First-principles data

Task: estimate the PBE result for BaSrRuO4 (I4mm, No. 107).
Answer: volume 15 Å³ per atom

Q: What does PBEsol give for cubic cadmium(II) selenide (F-43m, No. 216)?
A: The bulk modulus is 52 GPa.
In experiments on CdSe (P63mc), the bulk modulus is 53 GPa.

Task: estimate the PBE result for Pb2ZrSnO6 (P4/mmm).
Answer: energy of formation -1.9 eV per atom

Q: What does r2SCAN give for MnBi (P63/mmc)?
A: The volume is 24 Å³ per atom.
Experimentally, MnBi (P63/mmc) has a volume of 24.50 Å³/atom (diffraction).

Q: What does PBEsol give for TaTi4C5 (R-3m, No. 166) (+1.5% biaxial strain in the (0001) plane)?
A: The density of states within about 0.2 eV of the Fermi level is 0.215 states/eV per atom, the energy relative to the unstrained cell is 8.189 meV/atom and the mean in-plane stress, positive in tension is 8.559 GPa.

Q: What does PET-OMat-S (machine-learned potential) give for ZrTa3Si4 (Pmm2, No. 25) (remark: without LO-TO splitting)?
A: The top optical phonon is 393 cm⁻¹.

Task: estimate the PET-OMat-S (machine-learned potential) result for Cd3HgSTe3 (P3m1, No. 156) (remark: without LO-TO splitting).
Answer: top optical phonon 249 cm⁻¹

Q: What does rSCAN give for MnFePd6 (P4/mmm, No. 123) (+1.5% biaxial strain in the (001) plane)?
A: The net moment is 1.1 μB per atom.